Computed values

According to r2SCAN+rVV10, TaNbN2 [Pmmn] (at 2.5 GPa) has a volume per atom of 10.6 Å^3/atom.

At the DFT-PBE level, rock-salt RbCl shows a computed band gap of 4.86 eV. Measurements on it find a band gap of 8.2 eV (rocksalt, 80 K, direct, Γ15(3/2)-Γ1 interband threshold, optical absorption).

At the DFT-PBE level, tetragonal BaO₂ (+3.6% [001]/[100] shear strain) (remark: without LO-TO splitting) shows a maximum zone-center phonon frequency (no LO-TO splitting) of 881 cm^-1. In the lab, unstrained BaO2 (I4/mmm) shows a highest zone-centre phonon of 843 cm⁻¹ (powder, Raman).

At the Tersoff (force field) level, rhombohedral ordered Ge₀.₇₅Si₀.₂₅ [R3m, no. 160] (-3% biaxial strain parallel to (10-10)) shows a lowest optical-branch frequency at the BZ center (negative for an imaginary mode) of 113.7 cm^-1.

At the DFT-PBE level, monoclinic Zr₃CN₂ [C2/m, no. 12] (+5.4% [001]/[010] shear strain) shows an electronic DOS in a window of about ±0.4 eV centered on the Fermi energy of 0.290 states/eV per atom, an energy difference ΔE with respect to the unstrained lattice of 17.87 meV per atom and a shear stress component of 8.507 GPa.

At the DFT-PBE level, KHg2 [Imma] (+1.2% uniaxial strain along [100]) shows a maximum first-shell bond length around mercury of 3.247 Å and a mean transverse strain ε_trans of -0.439 %.

According to PBE+D3(BJ), trigonal NbWS₃Se [P3m1, no. 156] has a c-axis resistivity scaling figure of merit (ρ_0λ) of 127.7 10⁻¹⁶ Ω m².

At the revTPSS level, Pd3Ge [Pm-3m] shows an average v_F of 2.517 10⁵ m/s.